Calculated properties

## SmScO3 (Pnma)
r2SCANh results
K0: 181 GPa

## rock salt CaSe, on the r2SCAN+rVV10 structure
r2SCAN+rVV10 with independent particles and HSE06's gap, where absorption reaches 1 per μm results
remark: by direct transitions alone, 1.05 eV above the indirect gap
calculated optical energy gap: 4.01 eV
experiment: band gap = 3.85 eV (NaCl type, single crystal, 2 K, indirect, X conduction band to Γ valence band)

## TaFe2 (P6_3/mmc)
RPBE results
net spin moment: 0.33 μB per atom

## NdAlGe (I4_1md)
rev-vdW-DF2 results
unit-cell parameter a: 4.245 Å
c: 14.702 Å
experiment: a = 4.231, c = 14.636 Å (tetragonal LaPtSi type, 173 K, single crystal x-ray diffraction)